formula  space group  case  measured  theory  remark  result
ordered Ba0.5Ca0.5As (11-20)  P-6m2, no. 187  9.5 Å film  -  HSE06  -  IP 2.78 eV
Ta4AuSiC2  P-6m2, no. 187  -  -  HSE06  -  density of electronic states g(E) within roughly 0.4 eV on either side of the Fermi level 0.320 states/eV per atom
MnPt3O8  -  neutral oxygen vacancy defect (Vac_O) (next to 1 Mn and 2 Pt) in a sheet, 36-atom cell, from the pure elements  -  r2SCAN  not the ground state  formation energy 2.52 eV
Mg3MnO4  Cmmm  neutral Mn vacancy, 32-atom cell  -  HSE06  -  theoretical largest spacing between adjacent energy levels near the Fermi level 1.603 eV; theoretical HOMO-LUMO gap 1.353 eV; cell spin magnetic moment 5 μB; maximum local spin moment 4.543 μB
HgZn3STe3  P3m1, no. 156  -  -  r2SCAN  -  a 4.270 angstrom; c 14.12 angstrom; crystal density 6.046 g/cm^3; average distance from each atom to its closest neighbor 2.563 angstrom; minimum distance between any two atoms 2.333 angstrom
Mg2Pb2SnS5  R3m, no. 160  neutral lead vacancy defect (Vac_Pb) (site 1 of 2), 30-atom cell  -  HISS  -  theoretical largest spacing between adjacent energy levels near the Fermi level 2.007 eV; theoretical HOMO-LUMO gap 2.007 eV
La2Ni3ZnSi4  P-4m2, no. 115  neutral silicon self-interstitial (Si_i), 30-atom cell, from the pure elements  -  MACE-MPA-0 (machine-learned potential)  -  formation energy 1.73 eV
In4P2AsSb (11-20)  P3m1, no. 156  4.3 Å film  -  HISS  -  theoretical energy band gap 2.57 eV
Hf2TaS4Se2  P-3m1  Cl substituting for S (site 2 of 2), 1 in 16  -  r2SCAN  -  density of electronic states g(E) within roughly 0.4 eV on either side of the Fermi level 0.321 states/eV per atom
Ca2SnO4  Pbam, no. 55  hafnium on the tin site (Hf_Sn), 1 in 4  -  HSE06  -  a 5.732 angstrom; b-axis length 9.770 angstrom; c 3.263 angstrom; average nearest-neighbor distance at the 6-coordinate dopant site 2.109 angstrom; change in cell volume per atom 0.294 %
HfZr2Sc3CoBi2  Amm2, no. 38  -  -  PBEsol+DMFT  -  maximum PM-phase persistent d-shell moment 0.101 μB; max. instantaneous d moment 1.435 μB; mass enhancement m*/m 1.043
NiPt  P2/m, no. 10  -  Ni0.5Pt0.5 (alloy, Fm-3m): saturation moment per atom 0.22 μB (average moment per atom)  BEEF-vdW  -  total magnetic moment per atom 0.51 μB/atom
Mg2Cu  Fddd  neutral Cu-on-Mg antisite (site 2 of 2), 36-atom cell  -  BLYP  -  density of electronic states g(E) within roughly 0.4 eV on either side of the Fermi level 0.320 states/eV per atom
MgNi5P2  Immm, no. 71  -  -  r2SCAN  -  cell volume per atom 12.1 Å³/atom
Sn3Ge4Se2Te5  Cm  Bi substituting for Sn (site 2 of 3), 1 in 9  -  rMS-RPBEl  doubtful: it includes the strain energy of another functional's geometry  substitution energy 0.64 eV
ZrCd  P4/nmm, no. 129  -  -  PBEsol  -  cell volume per atom 21.0 Å³/atom
Ag2HgGeSe2Te2 (110)  Fmm2, no. 42  15.3 Å film  -  HSE06  -  IP 5.68 eV
MgNd2Ni2  P4/mbm  -  -  PBEsol  -  formation energy from the elements -0.24 eV/atom
BaMnPF  P4/nmm, no. 129  neutral antisite manganese on the phosphorus sublattice (Mn_P), 32-atom cell  -  PBEsol  doubtful  cell spin magnetic moment 9.762 μB
Mn2Pt5Zn (100)  Pbam, no. 55  13.6 Å film  -  PBEsol  -  total magnetic moment per atom 1.07 μB/atom
Mg3Y2 (110)  P4/mmm, no. 123  10.5 Å film  -  HSE06  -  workfunction 3.61 eV
AgGaS2 (100)  Pmn2_1, no. 31  7.8 Å film  -  HSE06  -  average distance from each atom to its closest neighbor 2.280 angstrom; extent of the slab's atomic coordinates along the surface normal 6.877 angstrom; minimum distance between any two atoms 2.145 angstrom
TaMn4Cd  F-43m  -  -  HSE06  -  total magnetic moment per atom 2.16 μB/atom
YIr3Al2  P6/mmm, no. 191  -  -  PET-OMat-S (machine-learned potential)  -  polycrystalline shear modulus in the Voigt-Reuss-Hill approximation 85.07 GPa; polycrystalline Young's modulus (Hill) 219.1 GPa; elastic stiffness c11 281.9 GPa; elastic stiffness c12 100.2 GPa; elastic stiffness c13 122.2 GPa; elastic stiffness c33 297.1 GPa